Calculated properties

Calculations on ZrMo2NbN4 in Cmmm with LDA yield an average DOS within approximately ±0.2 eV of the Fermi level of 0.591 states/eV per atom.
When unstrained HgCl (I4/mmm) is measured, the volume is 27.35 Å³/atom (diffraction). With r²SCAN+D3(BJ), we obtain for mercurous chloride (HgCl) in I4/mmm (biaxially strained by -1% in the (100) plane) a mean atomic volume of 27.2 Å³ per atom.
Calculations on Pd2Ni5 in Immm (on the lattice of Fe2Ni5) with PBE yield an average DOS within approximately ±0.2 eV of the Fermi level of 1.502 states/eV per atom, a degree of spin polarisation around EF of -75.48 % and a maximum local spin moment of 0.731 Bohr magnetons.
Calculations on Pb2TiHfO6 in P4/mmm (under 8 GPa) with GLLB-SC yield a mh* (harmonic average over directions) of 0.527 m0.
With r2SCAN, we obtain for CuAu-type InGaAs2 a mean atomic volume of 25.5 Å³ per atom.
With LDA, we obtain for PbSi5C5Sn in P3m1 (+1.6% biaxial strain in the (0001) plane, other dimensions held) a theoretical Eg of 0.00 eV.
With PBEsol, we obtain for Hf5Zr2C7 in I4/mmm (-3% biaxial strain in the (001) plane, other dimensions held) an average DOS within approximately ±0.4 eV of the Fermi level of 0.147 states/eV per atom, an E_strain of 49.34 meV per atom and an average of the two in-plane principal stresses (tension taken as positive) of -22.96 GPa.
Calculations on Pb2HfSnO6 in P4mm with revPBE yield a theoretical Eg of 2.53 eV.
With r2SCAN, we obtain for KS2VO7 in P1 a magnetic moment of 0.18 μ_B/atom.
Calculations on PtSn4 in Ccce with PBEsol yield an average DOS within approximately ±0.2 eV of the Fermi level of 0.344 states/eV per atom.
With PBE, we obtain for Sn3SiGe4 in P3m1 ([0001] axis strained uniaxially by +2%) a mean transverse normal strain of -0.394 %.
Calculations on GaAlN2 in P3m1 with PBE yield a length of lattice vector a of 3.172 Å, a unit cell dimension c of 5.143 Å, a density of 4.623 g cm⁻³, a mean distance to the closest neighbouring atom of 1.922 Å, a d_min(N–first shell) of 1.908 Å and a largest N–ligand distance in the first coordination shell of 1.984 Å.
With PBEsol, we obtain for juangodoyite (Na2CuC2O6) in P21/c a magnetic moment of 0.09 μ_B/atom.
With rev-vdW-DF2, we obtain for SnPb2Se2Te in P3m1 (remark: doubtful: the gap is so narrow that the bands may be inverted) a me* of 0.11 m0.
Calculations on Au2Ag7Sn3 in Amm2 with r2SCAN yield a formation energy per atom of 0.10 eV/atom.
Calculations on a two-dimensional crystal of MoWTe4 (in-plane εxx = εyy = -0.75%) with LDA yield a lowest zone-center optical phonon frequency (negative if imaginary) of 76.42 cm-1.
Calculations on Sn2CGe in P63mc (biaxially strained by +1% in the (0001) plane) with PBEsol yield a strain along the (0001) plane normal of -0.491 %.
Calculations on WMoS4 in P-6m2 (-1.2% biaxial strain in the (0001) plane) with PBE+D3(BJ) yield a mean atomic volume of 17.0 Å³ per atom.
With PBE, we obtain for ScMn6Ge6 in P6/mmm ([1-100] axis strained uniaxially by +2%) a mean transverse normal strain of -0.386 %.
With PET-OMat-S (machine-learned potential), we obtain for MgCd4S4Se in R3m a compression modulus of 51 GPa.
Calculations on zeta′-Ag2Ga (biaxially strained by +0.5% in the (0001) plane) with PBE (remark: doubtful) yield an average DOS within approximately ±0.2 eV of the Fermi level of 0.297 states/eV per atom.
With PBE, we obtain for Na2AuP in Cmcm a mean atomic volume of 22.1 Å³ per atom.
Calculations on t-zirconia (under 7.5 GPa) with PBE+SOC yield a me* of 0.75 m0.
With SCAN, we obtain for a two-dimensional crystal of tungsten ditelluride (WTe2) an ionization potential (IP) of 4.81 eV.
Calculations on YMoPt2 in Amm2 with SevenNet-0 (machine-learned potential) (remark: doubtful: it relaxed to a cell whose proportions differ from the given one's by over 8%) yield a compression modulus of 162 GPa.
With PBEsol, we obtain for CdFeSeTe in R3m (remark: not the ground state) a magnetic moment of 0.96 μ_B/atom.
As measured, SnO2 (rutile, P42/mnm) has a Debye temperature of 554.8 K (298 K, from elastic constants, Hill average of measured single-crystal constants). Calculations on alpha-PbO2-type tin dioxide with optB88-vdW yield a Debye temperature from elastic constants of 455.7 K.
Calculations on AuAlSn2 in P-3m1 with PET-MAD-S 1.6 (machine-learned potential) yield a lowest zone-center optical phonon frequency (negative if imaginary) of 80.42 cm-1.
Calculations on a two-dimensional crystal of W2MoS6 (uniaxially strained by +4.8% along a shortest lattice vector) with PBEsol yield a length of lattice vector a of 3.295 Å, a b-axis lattice constant of 16.16 Å, a mean distance to the closest neighbouring atom of 2.383 Å, a distance between the outermost atomic planes of 3.090 Å, a d_min(W–first shell) of 2.377 Å and a largest W–ligand distance in the first coordination shell of 2.425 Å.
With PBEsol, we obtain for K2O6BrCl in Cm a formation energy per atom of -0.80 eV/atom.
Calculations on Pd in Fm-3m (-3% biaxial strain in the (001) plane) with AM05 yield an average DOS within approximately ±0.2 eV of the Fermi level of 2.075 states/eV per atom and an average Fermi velocity of 3.011 10⁵ m/s.
With PBE, we obtain for ZnIn2 in I4/mcm (+2.4% axial strain along [001] at fixed cross-section) a mean distance to the closest neighbouring atom of 2.960 Å, a d_min(In–first shell) of 3.012 Å and a largest In–ligand distance in the first coordination shell of 3.751 Å.